Computed values

formula, space group, case, method, remark, result, lab value
Au3 P1 Se1, R3m, -, rev-vdW-DF2, -, total magnetic moment per atom 0.0 Bohr magnetons per atom, -
As1 Co2 N1 Sr1, Cmcm, -, r2SCAN, -, calculated band-gap energy 0.0 eV, -
Cs1 F6 Rb2, Immm, -, PBE0, -, calculated band-gap energy 5.3 eV, -
ZrV2N2, P21212, no spin, PBE, -, volumetric mass density 6.50 g/cm3; E_coh 6.69 eV per atom; density of states at the Fermi level 0.64 per eV per atom, -
HBO, R-3c, -, PBE, -, total magnetic moment per atom 0.0 Bohr magnetons per atom, -
Pd3Se5Cl, P-1, -, r²SCAN+rVV10, -, average volume per atom 22 Å^3/atom, -
As1 Li1 Rh1, P4/nmm, -, r2SCAN, -, ΔHf -0.7 eV per atom, -
B1 Ni4 P1, P4/mmm, -, r2SCAN, -, total magnetic moment per atom 0.0 Bohr magnetons per atom, -
B1 Rb1 Se3, P21/c, -, HSE06, -, calculated direct band gap 2.62 eV, -
mitrofanovite Pt3Te4, R-3m, -, PBE, -, average volume per atom 25 Å^3/atom, volume 23.21 Å³/atom (diffraction)
B2 Co1 Na3 O6, P-1, -, r2SCAN, -, average volume per atom 10 Å^3/atom, -
C4 Hf2 N1 Ta3, I4/mmm, -, r2SCAN, -, bulk modulus B 304 GPa, -
Cl4 Fr2 Pd1, I4/mmm, -, HSEsol, -, calculated band-gap energy 3.5 eV, -
Lu1 O2 Ti1, Fm-3m, -, r2SCAN, -, total magnetic moment per atom 0.2 Bohr magnetons per atom, -
Ge1 Y2 Zn1, P21/m, -, BEEF-vdW, -, volumetric mass density 5.53 g/cm3; density of states at the Fermi level 1.10 per eV per atom, -
L21 MgNi2Sn, -, -, PBE, -, average volume per atom 15 Å^3/atom, volume 14.17 Å³/atom (diffraction)
full-Heusler Rh2MnGe, -, -, r2SCAN, -, total magnetic moment per atom 1.3 Bohr magnetons per atom, saturation moment per atom 1.16 μB (L2_1 Heusler)
CsBaBi, Pnma, -, r2SCAN, -, ΔHf -0.9 eV per atom, -
La1 Sb1 Sc1, I4/mmm, element: F, r²SCAN+rVV10, -, "unsigned volume change on fluorine uptake, per atom taken up 4.1 Å3", -
Cu1 Ga1 O3, R-3, -, r²SCAN+rVV10, -, volumetric mass density 6.33 g/cm3; energy relative to competing phases 65 meV per atom; E_coh 4.49 eV per atom, -
Co1 Gd6 Te2, P-62m, -, r2SCAN, -, largest atom-resolved magnetic moment 7.45 Bohr magnetons; magnetization 2.20 T; absolute spin polarisation at the Fermi level 5 %, -
Br1 Cl6 Ga2 Li1, Fdd2, -, r²SCAN+rVV10, -, total magnetic moment per atom 0.0 Bohr magnetons per atom, -
Cs1 O16 P5 V2, Pc, -, r²SCAN+U, the magnetic order is undecided, total magnetic moment per atom 0.2 Bohr magnetons per atom, -
Hf1 O6 Si1 Zr1, C2/c, -, PBE, -, volumetric mass density 6.00 g/cm3; energy relative to competing phases 42 meV per atom; E_coh 7.18 eV per atom, -
F1 O2 Pb1 Sc1, Cmcm, -, r²SCAN+rVV10, -, average volume per atom 14 Å^3/atom, -
MgCr3HfN5, P-1, -, r2SCAN, -, largest atom-resolved magnetic moment 2.36 Bohr magnetons; magnetization 0.00 T; min(E_non-FM) − EFM -149 meV per magnetic atom, -
Cu2CoI4, I-42m, -, r²SCAN+U+rVV10, -, volumetric mass density 5.46 g/cm3; energy relative to competing phases 6 meV per atom, -
Cu1 Sc1 Y1 Zn1, P4/nmm, -, r2SCAN, -, ΔHf -0.3 eV per atom, -
Co1 F4 Tl1, P4/mbm, -, r²SCAN+U, -, largest atom-resolved magnetic moment 3.09 Bohr magnetons; magnetization 0.00 T; min(E_non-FM) − EFM -81 meV per magnetic atom, -
Cd2 Na2 O3, I41md, -, r2SCAN, -, ΔHf -1.3 eV per atom, -
As1 Fe1 Ni1 O5, C2/c, -, HSE06, -, calculated direct band gap 3.16 eV; volumetric mass density 4.77 g/cm3, -
Br1 Cl3 Pd2, P1, -, HSE06, -, calculated band-gap energy 2.1 eV, -